monoclinic AlCu2GaSe4 (space group No. 5) / Hartree-Fock (remark: doubtful: it includes the strain energy of another functional's geometry) / ΔE relative to the I-42m configuration -26.09 meV per atom
orthorhombic BiNbO4 (space group No. 36), (001) plane strained biaxially by -1.5% / r²SCAN / atomic volume 14 Å³ per atom; vs experiment: unstrained BiNbO4 (P-1): volume 13.55 Å³/atom (diffraction)
La12Sn3Al (space group P4/mmm) / HSE06 / E_form -0.5 eV per atom
monoclinic AgAuK2Te2 (space group No. 12) / r²SCAN+D3(BJ) / electron band mass 0.36 mₑ
rhombohedral C5Mo2Ta2W (space group No. 160) / PBEsol / atomic volume 11 Å³ per atom
Cd2GeSe4 (space group I-42m) / r²SCAN / electron band mass 0.19 mₑ
IrNi5 (space group P-62m), at 16 GPa / HSE06 (remark: doubtful: the cells may be in different spin or electronic states, so their differences needn't come from the stated change) / net magnetization 0.8 Bohr magnetons per atom
Cd3Hg5S4Se4 (space group P3m1) / AM05 (remark: doubtful: it includes the strain energy of another functional's geometry) / E_form -0.4 eV per atom
triclinic Ag2HgS3SeSn (space group No. 1) / PBEsol / spectral reflectance at 589 nm 27.71 % / index of refraction n for 589 nm light 2.834 / extinction coefficient k at 589 nm 0.991 / index of refraction n for 193 nm light 1.922 / extinction coefficient k at 193 nm 1.784
monoclinic Ca2Cu2Hg3 (space group No. 12) / r²SCAN-L / calculated band gap Eg 0.0 eV
orthorhombic Co3MnPd (space group No. 44), (010) plane strained biaxially by -1.2% / HSE06 / net magnetization 2.0 Bohr magnetons per atom
Mg2C (space group Fm-3m), -2% uniaxial strain along [111] / M06-HF / calculated smallest direct gap 6.258 eV
tetragonal AgCo6Ni (space group No. 123) / r²SCAN / net magnetization 1.5 Bohr magnetons per atom
trigonal Cd4MgS8Zn3 (space group No. 156), uniaxial [0001] strain of +1.6% / PBEsol / electron band mass 0.15 mₑ
orthorhombic AsK2Li4Sb (space group No. 25), (001) plane strained biaxially by +2.25% / HSE06 / E_onset (α = 10 μm⁻¹) 2.682 eV / spectral reflectance at 589 nm 22.70 % / index of refraction n for 589 nm light 2.814 / extinction coefficient k at 589 nm 0.116 / index of refraction n for 193 nm light 0.943 / extinction coefficient k at 193 nm 1.606
tetragonal Al4CuMn (space group No. 123) / PET-OMat-S (machine-learned potential) / bulk modulus 124 GPa